{"compound": "orthorhombic Fr2BeSe2", "space_group": "#72", "system": "substitutional aluminum on the beryllium site (Al_Be), site fraction 1/6", "method": "r2SCAN+D3(BJ)", "calculated widest band gap in the vicinity of the Fermi level [eV]": 2.305, "calculated energy of the lowest unoccupied state relative to the highest occupied state [eV]": 0.000}
{"compound": "rhombohedral KYIn2Cl6", "space_group": "#146", "method": "HSE", "calculated widest band gap in the vicinity of the Fermi level [eV]": 4.608, "calculated energy of the lowest unoccupied state relative to the highest occupied state [eV]": 4.608}
{"compound": "hexagonal Rb3OI", "space_group": "#194", "system": "neutral iodine monovacancy (V_I), 30-atom host supercell", "method": "DD-r2SCANH", "calculated widest band gap in the vicinity of the Fermi level [eV]": 1.348, "calculated energy of the lowest unoccupied state relative to the highest occupied state [eV]": 1.319, "net μ_spin per cell [Bohr magnetons]": 1, "highest spin magnetic moment among all atomic sites [Bohr magnetons]": 0.006}
{"compound": "rhombohedral ZnIn2SnO6", "space_group": "#146", "system": "substitutional germanium on the tin site (Ge_Sn), site fraction 1/7", "method": "HSE", "calculated widest band gap in the vicinity of the Fermi level [eV]": 2.974, "calculated energy of the lowest unoccupied state relative to the highest occupied state [eV]": 2.974}
{"compound": "cubic InGa6AlN8", "space_group": "#216", "system": "neutral aluminum on the gallium site (Al_Ga), 32-atom host supercell", "method": "BEEF-vdW", "calculated widest band gap in the vicinity of the Fermi level [eV]": 1.417, "calculated energy of the lowest unoccupied state relative to the highest occupied state [eV]": 1.417}
{"compound": "monoclinic InAl2N2P", "space_group": "#8", "method": "HSE", "calculated widest band gap in the vicinity of the Fermi level [eV]": 1.003, "calculated energy of the lowest unoccupied state relative to the highest occupied state [eV]": 1.003}
{"compound": "trigonal InGa3Al4Se8", "space_group": "#156", "system": "substitutional iron on the gallium site (Fe_Ga) (site 3 of 3), site fraction 1/9", "method": "DFT-LDA", "calculated widest band gap in the vicinity of the Fermi level [eV]": 0.238, "calculated energy of the lowest unoccupied state relative to the highest occupied state [eV]": 0.000}
{"compound": "monoclinic InGaAl4Sb6", "space_group": "#6", "method": "HSE", "calculated widest band gap in the vicinity of the Fermi level [eV]": 1.362, "calculated energy of the lowest unoccupied state relative to the highest occupied state [eV]": 1.362}
{"compound": "orthorhombic I", "space_group": "#63", "system": "neutral iodine self-interstitial (I_i), 32-atom host supercell", "measured": "undoped I (phase not stated): band gap = 1.3 eV (approximate)", "method": "r2SCAN+D3(BJ)", "calculated widest band gap in the vicinity of the Fermi level [eV]": 0.420, "calculated energy of the lowest unoccupied state relative to the highest occupied state [eV]": 0.000}
{"compound": "trigonal In2Ga4PSb5", "space_group": "#156", "method": "PBE0", "calculated widest band gap in the vicinity of the Fermi level [eV]": 0.493, "calculated energy of the lowest unoccupied state relative to the highest occupied state [eV]": 0.493}
{"compound": "monoclinic NbSeBr3", "space_group": "#13", "method": "HSE06+D3(BJ)", "calculated widest band gap in the vicinity of the Fermi level [eV]": 1.689, "calculated energy of the lowest unoccupied state relative to the highest occupied state [eV]": 1.689}
{"compound": "monoclinic Mg2CdZnO4", "space_group": "#6", "system": "substitutional gallium on the cadmium site (Ga_Cd) (site 1 of 2), site fraction 1/4", "method": "HSE", "calculated widest band gap in the vicinity of the Fermi level [eV]": 2.357, "calculated energy of the lowest unoccupied state relative to the highest occupied state [eV]": 0.000}
{"compound": "orthorhombic Al3BP3As", "space_group": "#25", "system": "substitutional antimony on the arsenic site (Sb_As), site fraction 1/4", "method": "r²SCAN", "calculated widest band gap in the vicinity of the Fermi level [eV]": 0.792, "calculated energy of the lowest unoccupied state relative to the highest occupied state [eV]": 0.792}
{"compound": "TeO₃", "space_group": "R3̄c", "system": "Au at the Te position, 25% Au-doped", "measured": "undoped TeO3 (VF3-type rhombohedral (phase I, beta-TeO3), R-3c): band gap = 3.25 eV (powder)", "method": "HSE", "calculated widest band gap in the vicinity of the Fermi level [eV]": 1.852, "calculated energy of the lowest unoccupied state relative to the highest occupied state [eV]": 0.000, "net μ_spin per cell [Bohr magnetons]": 1, "highest spin magnetic moment among all atomic sites [Bohr magnetons]": 0.121}
{"compound": "rhombohedral Ca2PbI6", "space_group": "#166", "method": "HSE06+D3(BJ)", "calculated widest band gap in the vicinity of the Fermi level [eV]": 3.319, "calculated energy of the lowest unoccupied state relative to the highest occupied state [eV]": 3.319}
{"compound": "monoclinic CsAgTeS3", "space_group": "#14", "system": "substitutional lead on the silver site (Pb_Ag), site fraction 1/4", "measured": "undoped CsAgTeS3 (β-KAgTeS3 type): band gap = 2.4 eV", "method": "HSE", "calculated widest band gap in the vicinity of the Fermi level [eV]": 0.796, "calculated energy of the lowest unoccupied state relative to the highest occupied state [eV]": 0.000}
{"compound": "rhombohedral Cs5CuSb2", "space_group": "#166", "method": "DFT-LDA", "calculated widest band gap in the vicinity of the Fermi level [eV]": 0.582, "calculated energy of the lowest unoccupied state relative to the highest occupied state [eV]": 0.582}
{"compound": "CdGeP2 chalcopyrite", "system": "substitutional magnesium on the germanium site (Mg_Ge), site fraction 1/8", "measured": "undoped CdGeP2 (chalcopyrite, I-42d): band gap = 1.8 eV (298 K)", "method": "N12", "calculated widest band gap in the vicinity of the Fermi level [eV]": 0.987, "calculated energy of the lowest unoccupied state relative to the highest occupied state [eV]": 0.000}
{"compound": "Al2PAs", "space_group": "P3m1", "system": "neutral P vacancy (site 2 of 4), 64-atom cell", "method": "TPSSh", "remark": "doubtful", "calculated widest band gap in the vicinity of the Fermi level [eV]": 0.512, "net μ_spin per cell [Bohr magnetons]": 0.500, "highest spin magnetic moment among all atomic sites [Bohr magnetons]": 0.045}
{"compound": "Sr2OsH6", "space_group": "Fm-3m", "method": "DSH", "calculated widest band gap in the vicinity of the Fermi level [eV]": 5.009, "calculated energy of the lowest unoccupied state relative to the highest occupied state [eV]": 5.009}
{"compound": "rhombohedral In2B25P27", "space_group": "#160", "system": "two solute atoms far from each other", "method": "HSE", "calculated widest band gap in the vicinity of the Fermi level [eV]": 1.585, "calculated energy of the lowest unoccupied state relative to the highest occupied state [eV]": 1.585, "energy change ΔE on forming the pair from isolated defects [eV]": -1.009}
{"compound": "BaSO4", "space_group": "Pnma", "system": "Sr substituting for Ba, 1 in 8", "method": "DD-r2SCANH", "calculated widest band gap in the vicinity of the Fermi level [eV]": 10.36, "calculated energy of the lowest unoccupied state relative to the highest occupied state [eV]": 10.36}
{"compound": "monoclinic YSc4GaN6", "space_group": "#10", "system": "substitutional oxygen on the nitrogen site (O_N) (site 4 of 4), site fraction 1/12", "method": "GGA-PBEsol", "calculated widest band gap in the vicinity of the Fermi level [eV]": 0.391, "calculated energy of the lowest unoccupied state relative to the highest occupied state [eV]": 0.000}
{"compound": "orthorhombic Cu2SiS3", "space_group": "#36", "measured": "Cu2SiS3 (Cc): band gap = 2.56 eV (powder)", "method": "evGW@r2SCAN", "calculated widest band gap in the vicinity of the Fermi level [eV]": 2.021, "calculated energy of the lowest unoccupied state relative to the highest occupied state [eV]": 2.021}